{"formula": "BiSbTe3", "sg": "Immm", "xc": "PBEsol+D3(BJ)", "remark": "doubtful: it includes the strain energy of another functional's geometry", "ΔHf [eV/atom]": 0.0}
{"formula": "greenockite (CdS)", "xc": "DFT-LDA", "remark": "doubtful: the cell may not be fully relaxed; without LO-TO splitting", "top zone-centre optical mode [cm^-1]": 307, "experiment": "CdS (F-43m): highest zone-centre phonon 246 cm⁻¹ (film, 4.1 nm, 100 K, in situ resonant Raman)"}
{"formula": "monoclinic Bi2 Fe1 O6 Ru1", "sg": "C2/m", "case": "pressure: 4.5 GPa", "xc": "LAK", "average DOS within approximately ±0.2 eV of the Fermi level [states/eV per atom]": 0.258, "spin polarisation in the vicinity of the Fermi level [%]": -97.44, "highest spin moment of any atom [μ_B]": 4.077}
{"formula": "monoclinic O6 Sb1 Sr2 V1", "sg": "Pm", "case": "uniaxial strain ∥ [100]: -1%", "xc": "SevenNet-l3i5 (machine-learned potential)", "V/N [Å³/atom]": 16}